PtNi₇ in P6̄m2, No. 187 | OFR2 | total magnetic moment per atom 0.61 μB per atom
CrPt5 in Pm, +1.2% uniaxial strain along [010] | DFT (r2SCAN) | total magnetic moment per atom 0.00 μB per atom
V2CrSi6 in C222, +3% biaxial strain in the (100) plane | DFT-PBEsol | volume 12.8 Å^3/atom
NbV₂W₉ in Immm, No. 71 | PET-OMat-S (machine-learned potential) | volume 15.9 Å^3/atom
Pd₃Zn₂In in P4/mmm, No. 123, -3.6% uniaxial strain along [100] | rSCAN | DOS within ~0.2 eV of EF 0.287 states/eV per atom
Al₇P₄Sb₃ in R3, No. 146, -1% biaxial strain in the (11-20) plane | hybrid DFT (HSE06) | unit cell dimension c 9.875 Å | theoretical density 3.420 g/cm3 | average nearest-neighbor distance 2.425 Å | min. Sb–1NN distance 2.611 Å | longest Sb–neighbour distance in the first coordination sphere 2.648 Å | strain perpendicular to the (112̄0) plane 0.664 %
Pd8In in I4/mmm | DFT (r2SCAN) | unit-cell parameter a 8.397 Å | unit cell dimension c 3.936 Å | theoretical density 11.56 g/cm3 | average nearest-neighbor distance 2.778 Å
KIn₃As₂Se₂ in P4̄m2, No. 115 | SG4 | mh* (harmonic average over directions) 0.504 m_0
Mo₂NiCuAl₄ in Amm2, No. 38 | EAM (force field) (remark: doubtful: it relaxed to a cell whose proportions differ from the given one's by over 8%; without LO-TO splitting) | highest Γ-point phonon frequency 317 1/cm
SnSeTe in C2/m, No. 12, on the lattice of PtSeTe | rVV10 | average nearest-neighbor distance 2.792 Å | average of the 6 shortest interatomic distances from the Sn site 2.831 Å
MgPd₅In₂ in I4/mmm, No. 139 | PET-MAD-S 1.6 (machine-learned potential) | volume 16.4 Å^3/atom
TiBi₂ScO₆ in R3, No. 146 | MACE-MPA-0 (machine-learned potential) (remark: doubtful: it relaxed to a cell whose proportions differ from the given one's by over 8%) | lowest optical phonon frequency at Γ (imaginary shown as negative) 55.61 1/cm
RbKNaSb in P6̄m2, No. 187 | revTPSS | mh* (harmonic average over directions) 0.718 m_0
C24H28N2O4 in C2/c | SCC-DFTB+LJ (tight binding) (remark: doubtful) | mh* (harmonic average over directions) 4.508 m_0
Fe₅Co₃Ni₆ in Cm, No. 8 | PET-OMat-S (machine-learned potential) (remark: without LO-TO splitting) | highest Γ-point phonon frequency 289 1/cm
NiWO4 in P2/c, at 4 GPa | DFT-PBEsol | largest local spin magnetic moment μ_spin 1.492 μ_B; vs measured: NiWO4 (P2/c): ordered moment = 2.25 μB (for Ni, by neutron diffraction, on a single crystal)
KTlAu₂I₄ in I222, No. 23 | GAM (remark: doubtful) | electron band mass 0.82 m_0
C₁₀H₁₀Cl₂CdN₆O₂ in P1̄, No. 2, at 3 GPa | HSE06+D3(BJ) | calculated lowest direct bandgap 3.558 eV
Ni₅Si in Pmmn, No. 59, spins ferromagnetic | AM05 (remark: doubtful: it includes the strain energy of another functional's geometry) | E_f -0.35 eV atom⁻¹
Ba₂CaAu in Pmmn, No. 59, -0.8% biaxial strain in the (100) plane | PET-OMAD-S (machine-learned potential) | volume 42.0 Å^3/atom
Sr3Fe2O5 in Cmmm | DFT (r2SCAN) | total magnetic moment per atom 0.75 μB per atom
HfNb5AlN7 in I4mm | MACE-MPA-0 (machine-learned potential) | E_f -1.09 eV atom⁻¹
SrAl6Zn4 in P-6m2 | MACE-MPA-0 (machine-learned potential) | lowest optical phonon frequency at Γ (imaginary shown as negative) 64.65 1/cm
V₄W in R3̄m, No. 166 | DFT-PBEsol | volume 13.6 Å^3/atom
VCu in Pm-3m, on the lattice of VRu | PET-OMat-S (machine-learned potential) | C11 103.0 GPa | C12 152.1 GPa | C44 81.68 GPa
DyAuPb in F-43m | DFT (r2SCAN) | total magnetic moment per atom 1.61 μB per atom
Sn₃TaTeSe₇ in Pm, No. 6 | HSE06+D3(BJ) | volume 24.9 Å^3/atom
Hf₃Si₂ in P4/mbm, No. 127 | MS-B86bl | E_f -0.77 eV atom⁻¹
Gd₄PtHg₂Ga in Pmmm, No. 47, -0.75% uniaxial strain along [010] | HISS | calculated energy gap 0.00 eV
Co5CuTi6 in Cmmm, on the lattice of Co5CuAl6 | DFT-PBEsol | bulk elastic modulus 286 GPa
sodium pyrosilicate in P2/c, No. 13 | SevenNet-0 (machine-learned potential) | E_f -2.19 eV atom⁻¹; vs measured: Na6Si2O7 (phase not stated): formation enthalpy = -3583 kJ/mol (298 K)
Mo₂As₂P in Cm, No. 8 | DFT-PBEsol | volume 16.6 Å^3/atom